DFT results

Formula; Space group; Theory; Remark; Formation energy from the elements [eV atom⁻¹]; observed
MoSeTe; P1; DFT (LDA); doubtful: it includes the strain energy of another functional's geometry; -0.42; -
Fe5Pd; #164; PET-OMat-S (machine-learned potential); -; 0.11; -
W2CrMo; #123; RPA@r²SCAN; -; 0.04; -
Cs3Au2Cl3IBr; #119; SCAN+rVV10; doubtful: it includes the strain energy of another functional's geometry; -1.30; -
Sc2Ag; I4/mmm; DFT (r2SCAN); -; -0.15; -
U2Hf; #191; DFT (PBEsol); -; 0.09; -
LaHf5N4; #12; PET-OMat-S (machine-learned potential); -; -1.27; -
C3Si2; #74; AM05; -; 0.48; -
CuPdN2; #122; PET-OMat-S (machine-learned potential); -; 0.92; -
BaLaTi2N5; #123; SevenNet-l3i5 (machine-learned potential); -; -1.12; -
W3VN4; #42; SevenNet-l3i5 (machine-learned potential); -; -0.39; -
MgIrRuNiC; #47; OFR2; -; -0.06; -
Cs2HfI3Cl3; #42; DFT (LDA); doubtful: it includes the strain energy of another functional's geometry; -1.87; -
In2Al4N3As3; #156; PET-OMat-S (machine-learned potential); -; -0.29; -
YZnPTe; #166; HSE06+D3(BJ); doubtful: it includes the strain energy of another functional's geometry; -1.03; -
ZrTiNi2Si2; R3m; DFT (r2SCAN); -; -0.83; -
PtSi; Pmmn; DFT (r2SCAN); -; -0.54; PtSi (Pnma): formation enthalpy -120 kJ/mol (298.15 K)
Nb3MoN3; Immm; RPA@r²SCAN; -; -0.91; -
Li3LaSb2; #164; DFT (PBEsol); -; -0.89; -
Mn4ZnGaN2; #187; r²SCAN+rVV10; -; -0.37; -
LiBi3O8; #12; DFT (r2SCAN); doubtful: two programs disagree under PBEsol; -0.85; -
CoAl2Ga2; #12; DFT (LDA); doubtful: it includes the strain energy of another functional's geometry; -0.29; -
Li3TaS3Te; R3m; DFT (PBEsol); -; -1.02; -
Mg2Hg2STe3; P3m1; MACE-MPA-0+D3(BJ) (machine-learned potential); -; -0.49; -
KAlO2 (potassium aluminate); #194; DFT (r2SCAN); -; -2.65; KAlO2 (Pbca): formation enthalpy -1141 kJ/mol (298 K)
HfClI3; P63mc; DFT (r2SCAN); doubtful: it includes the strain energy of another functional's geometry; -1.40; -
Al2SSe2; #9; DFT (PBEsol); -; -0.89; -
Na2GeMoN4; #82; hybrid DFT (HSE06); -; -0.31; -
YTi2N3; #139; PET-OMAD-S (machine-learned potential); -; -1.75; -
HfTe3 (hafnium tritelluride); #129; DFT (PBEsol); -; -0.28; -
Ba6Mo3O14; #143; DFT (r2SCAN); -; -2.73; -
WMoRe2Te8; #44; rev-vdW-DF2; doubtful: two programs disagree under rev-vdW-DF2; 0.04; -